Computed values

Al4HfZrC5 (R3m) (-2.4% biaxial strain in the (0001) plane) was studied in DFT (PBEsol), where its cell length a equals 3.241 Å, its unit cell dimension c equals 41.20 Å, its mass density equals 5.816 g/cc, its ⟨dNN⟩ equals 2.051 Å, its shortest Zr–neighbor distance in the first coordination shell equals 2.320 Å and its maximum first-shell bond length around zirconium equals 2.340 Å.
Within PET-MAD-S 1.6 (machine-learned potential), hcp aluminium (started as hcp) is found to have an isotropic shear modulus μ (Hill approximation) of 30.12 GPa, a Young's modulus (Voigt–Reuss–Hill average) of 80.92 GPa, an elastic stiffness constant C11 of 148.2 GPa, an elastic stiffness constant C12 of 75.10 GPa, an elastic stiffness constant C13 of 43.36 GPa and an elastic stiffness constant C33 of 155.7 GPa. Experiment gives Al (Fm-3m) a Young's modulus of 69 GPa (293 K). Experiment gives Al (fcc, Fm-3m) a shear modulus of 25 GPa (298 K).
SnTiC2 (R-3m) (-3.6% biaxial strain in the (0001) plane, other dimensions held) was studied in DFT (PBEsol), where its DOS within ~0.2 eV of EF equals 0.212 states/eV per atom, its mean Fermi velocity ⟨vF⟩ equals 5.465 10⁵ m/s, its strain energy per atom equals 57.04 meV per atom and its average of the two in-plane principal stresses (tension taken as positive) equals -22.79 GPa.
FeCoPtNi (Pmmm, No. 47) (-1% uniaxial strain along [010]) was studied in DFT (PBEsol), where its net spin moment equals 1.38 μB per atom. When unstrained FeCoPtNi (alloy, Fm-3m) is measured, the saturation moment per atom is 1.452 μB (50 K, isothermal magnetization).
Within PET-MAD-S 1.6 (machine-learned potential), WMoGeSi3 (Cm, No. 8) is found to have an isotropic shear modulus μ (Hill approximation) of 164.7 GPa and a Young's modulus (Voigt–Reuss–Hill average) of 382.1 GPa.
ordered Cd0.5Mg0.5Te (Pmmm, No. 47) (on the lattice of CdMnTe2) was studied in PW91 (remark: doubtful), where its DOS within ~0.4 eV of EF equals 0.207 states/eV per atom.
LiLaTi2O6 (I-42m) (at 6 GPa) was studied in PBEsol0, where its computed energy band gap equals 4.38 eV.
Sr2HfCrO6 (P4/mmm, No. 123) was studied in PET-OMat-S (machine-learned potential) (remark: without LO-TO splitting), where its highest phonon wavenumber at q = 0 (without LO–TO splitting) equals 755 cm⁻¹.
Within DFT (PBEsol), CuPt-ordered In0.5Ga0.5P is found to have a harmonic mean of the directional hole effective masses of 0.126 m₀.
Al3P2As (Cm, No. 8) (on the lattice of Ga3P2As) was studied in DFT (LDA), where its electron effective mass m* equals 0.31 m₀.
ordered GeSe0.5Te0.5 (Pmn21, No. 31) was studied in DFT (LDA), where its E_form equals -0.11 eV/atom.
Within LDA (VWN), TiSn2S3Se3 (P3m1, No. 156) (remark: doubtful) is found to have a DOS within ~0.2 eV of EF of 0.115 states/eV per atom.